First-principles data

RPBE gives α-zirconium a volume per atom of 24.0 Å^3/atom. Experiment gives it a volume of 23.28 Å³/atom (diffraction). PET-OMAD-S (machine-learned potential) predicts that dhcp aluminum has a volume per atom of 16.2 Å^3/atom. In experiments on Al (Fm-3m), the volume is 16.41 Å³/atom (diffraction). PET-OMat-S (machine-learned potential) gives AlBN2 (R3m) a volume per atom of 8.3 Å^3/atom. LDA gives HfSnO<sub>4</sub> (Cmmm) a volume per atom of 12.0 Å^3/atom. PBE gives Co<sub>2</sub>AlFe (P4/mmm) a volume per atom of 11.6 Å^3/atom. PBE predicts that cubic CsHgCl3 (Pm-3m) has a volume per atom of 31.5 Å^3/atom. Experimentally, it has a volume of 32.20 Å³/atom (diffraction). LDA gives body-centered cubic niobium a volume per atom of 17.2 Å^3/atom. In experiments on Nb (Im-3m), the volume is 18.07 Å³/atom (diffraction). PET-MAD-S 1.6 (machine-learned potential) gives InAl<sub>2</sub>N<sub>2</sub>P (P3m1) a volume per atom of 15.1 Å^3/atom. r²SCAN predicts that NiFe (Pmma) has a volume per atom of 11.3 Å^3/atom. In the lab, NiFe (P4/mmm) shows a volume of 11.49 Å³/atom (diffraction). LDA predicts that GaB<sub>3</sub>As<sub>4</sub> (P-43m) has a volume per atom of 15.4 Å^3/atom. GFN1-xTB (tight binding) gives GeSi7 (Pm) a volume per atom of 22.2 Å^3/atom. PET-OMat-S (machine-learned potential) predicts that La<sub>3</sub>TiO<sub>6</sub> (P-62m) has a volume per atom of 20.4 Å^3/atom. PBE predicts that CdZn<sub>2</sub>S<sub>3</sub> (I-4m2) has a volume per atom of 22.0 Å^3/atom. PBE gives InAlAsSb (R3m) a volume per atom of 29.9 Å^3/atom. r2SCAN+D3(BJ)-ATM predicts that AlGa<sub>3</sub>N<sub>2</sub>P<sub>2</sub> (P3m1) has a volume per atom of 15.4 Å^3/atom. PBEsol predicts that Pb<sub>6</sub>SeS<sub>2</sub>Te<sub>3</sub> (Cm) has a volume per atom of 29.9 Å^3/atom. PET-OMAD-S (machine-learned potential) gives ellisite (Tl<sub>3</sub>AsS<sub>3</sub>) (R3m) a volume per atom of 25.5 Å^3/atom. In experiments on it, the volume is 26.41 Å³/atom (diffraction). MACE-MPA-0 (machine-learned potential) gives lithium scandate (P4<sub>1</sub>2<sub>1</sub>2) a volume per atom of 13.3 Å^3/atom. PET-OMat-S (machine-learned potential) predicts that In<sub>2</sub>Al<sub>3</sub>Sb<sub>5</sub> (R3m) has a volume per atom of 32.6 Å^3/atom. PBE+D3 gives zinc-blende cadmium telluride (F-43m) a volume per atom of 35.1 Å^3/atom. As measured, it has a volume of 34.01 Å³/atom (diffraction). LDA predicts that In2AlN2P (Cm) has a volume per atom of 16.4 Å^3/atom. MACE-MPA-0 (machine-learned potential) gives Sr3CaPb2Ti2O12 (P-4) a volume per atom of 13.5 Å^3/atom. PBEsol predicts that Ni2CdO4 (I41/a) has a volume per atom of 10.8 Å^3/atom. PBEsol predicts that Pd<sub>2</sub>Au (Cmcm) has a volume per atom of 15.3 Å^3/atom.